Q: What does r2SCAN meta-GGA give for a neutral vacancy on the zinc sublattice in CaPt₂ZnSi (P4/nmm, tetragonal) (30-atom cell, from the pure elements)?
A: The formation energy is 1.40 eV.

Task: estimate the DFT (PBEsol) result for ZrPtGe (Pnma, orthorhombic).
Answer: volume 16.8 Å³/atom
Experimentally, it has a volume of 16.91 Å³/atom (295 K, diffraction).

Task: estimate the optPBE-vdW result for the (101) CaTaGe surface (P4/nmm, tetragonal) (7.2 Å film).
Answer: work function 2.79 eV

Q: What does HSE06 hybrid DFT give for LiSrZnF₆ (P312, trigonal)?
A: The theoretical band gap is 0.00 eV.

Task: estimate the HISS result for Ca₉In₄N (P1̄, triclinic).
Answer: density of states within about 0.4 eV of the Fermi level 0.523 states/eV per atom

Q: What does HISS give for the (100) surface of Zr5TiC6 (C2/m) (20.8 Å film) (remark: doubtful: it includes the strain energy of another functional's geometry)?
A: The surface energy is 1.67 J/m2.

Task: estimate the DFT (PBEsol) result for In₂Cu₂Hf₂SeS₅ (Pm, monoclinic).
Answer: energy of mixing from InCuHfSe3 and InCuHfS3 in the P21/m structure 7.477 meV/atom

Task: estimate the HSE06+D3(BJ) result for a two-dimensional (2D) nanosheet of Na₂ZrCl₆ (R3̄, rhombohedral) (4 layers).
Answer: ionization energy 8.93 eV

Q: What does r2SCAN+D3(BJ)-ATM give for a neutral vacancy on the oxygen sublattice in MgLa₂MoO₆ (R3̄, rhombohedral) (30-atom cell, from the pure elements) (remark: doubtful: it includes the strain energy of another functional's geometry)?
A: The formation energy is 5.41 eV.

Q: What does r2SCAN meta-GGA give for the (101) surface of TiTaSi (P4/nmm) (9.6 Å film)?
A: The work function is 3.33 eV.

Q: What does mBEEF give for Al₅P₂As₃ (Imm2, orthorhombic) (remark: doubtful)?
A: The mean electron effective mass is 0.34 m_e.

Task: estimate the r2SCAN+D3(BJ) result for black phosphorus (P).
Answer: volume 19.4 Å³/atom
Measurements on it find a volume of 19.03 Å³/atom (293 K, diffraction).

Task: estimate the r2SCAN meta-GGA result for the (100) GaAlBAs₃ surface (Imm2, orthorhombic) (7.5 Å film).
Answer: mean distance to the nearest neighbour 2.257 Å, distance between the film's outermost nuclei 6.130 Å and shortest distance between two atoms 2.031 Å

Task: estimate the r2SCAN meta-GGA result for the (110) NiCu₂Al₃ surface (P4/mmm, tetragonal) (10.4 Å film).
Answer: surface energy 1.27 J/m2

Task: estimate the PET-OMat-S (machine-learned potential) result for the (112̄0) KLiMnCl₆ surface (P312, trigonal) (9.3 Å film).
Answer: surface energy 0.21 J/m2

Task: estimate the WC result for Ca₂Zn₃ (P4/mbm, tetragonal).
Answer: density of states within about 0.4 eV of the Fermi level 0.717 states/eV per atom

Q: What does DFT-LDA give for the (110) Ti₂MoNi surface (P4/mmm, tetragonal) (4.4 Å film)?
A: The work function is 4.53 eV.

Q: What does PET-OMAD-S (machine-learned potential) give for Sr2SiGeH12 (R-3m)?
A: The volume is 9.8 Å³/atom.

Q: What does DFT (PBEsol) give for neutral arsenic on the aluminum site (next to 4 P) in GaAl₃P₃As (Amm2, orthorhombic) (32-atom cell, from the pure elements)?
A: The formation energy is 2.56 eV.

Q: What does optB88-vdW give for a neutral vacancy on the copper sublattice (site 2 of 5) in NiCu₁₅ (P6̄m2, hexagonal) (48-atom cell)?
A: The density of states within about 0.4 eV of the Fermi level is 0.354 states/eV per atom.

Q: What does DFT (PBEsol) give for Sc₃FeIn₃Ge₂ (P6̄2m, hexagonal) (remark: without LO-TO splitting)?
A: The highest zone-center phonon frequency is 261 cm-1.

Q: What does r2SCAN meta-GGA give for a neutral vacancy on the copper sublattice in ZrIr₂Cu (P4/mmm, tetragonal) (32-atom cell)?
A: The mean outward shift of the defect site's first shell of neighbours is -0.025 Å and the largest shift of a host atom is 0.113 Å.

Q: What does HSE06 hybrid DFT give for the (101̄0) MnIr₃Al₂ surface (P3̄m1, trigonal) (3.7 Å film)?
A: The density of states within about 0.2 eV of the Fermi level is 0.499 states/eV per atom, the spin polarisation near the Fermi level is 19.32 % and the largest spin moment on one atom is 4.098 μB.

Q: What does r2SCAN+SOC give for Mg₄CuGa (C2/c, monoclinic) (remark: doubtful: it includes the strain energy of another functional's geometry)?
A: The formation energy is -0.09 eV/atom.

Task: estimate the r2SCAN+rVV10 result for Ni₃Cu₇ (C2/m, monoclinic) (remark: doubtful: it includes the strain energy of another functional's geometry).
Answer: formation energy 0.04 eV/atom

Q: What does r2SCAN meta-GGA give for PdPtNi₂Ge₂ (P2₁/m, monoclinic)?
A: The mean distance from Ge to its 9 nearest neighbours is 2.504 Å.

Q: What does MS-PBEl give for the (100) BaPt₂GeBi surface (P2₁/m, monoclinic) (19.1 Å film)?
A: The density of states within about 0.2 eV of the Fermi level is 0.467 states/eV per atom.

Task: estimate the DFT (PBEsol) result for triclinic CuWO₄ (remark: not the ground state).
Answer: density of states within about 0.4 eV of the Fermi level 0.209 states/eV per atom, spin polarisation near the Fermi level -23.79 % and largest spin moment on one atom 0.607 μB
In experiments on CuWO4 (P-1), the ordered moment is 0.67 μB (triclinic cuproscheelite, for Cu).

Task: estimate the DFT (PBEsol) result for the (010) surface of LaSeO3F (P21/m) (7.4 Å film) (remark: doubtful: the cells may differ in a second way, such as a distortion that only some of them made, so their differences needn't come from the stated change).
Answer: electron affinity 2.36 eV

Task: estimate the r2SCAN+SOC result for a neutral vacancy on the calcium sublattice in CaMgSn₆ (P4/mmm, tetragonal) (32-atom cell, from the pure elements) (remark: doubtful: it includes the strain energy of another functional's geometry).
Answer: formation energy 1.94 eV

Task: estimate the DFT (PBEsol) result for a cadmium atom occupying a gallium lattice site in Mg₅Ga₂ (C2/c, monoclinic) (1 in 8).
Answer: substitution energy 0.27 eV

Task: estimate the HSE06+D3(BJ) result for Sn₃PtS₅Se₃ (P3m1, trigonal).
Answer: theoretical widest gap near the Fermi level 1.049 eV and theoretical gap between filled and empty levels 1.049 eV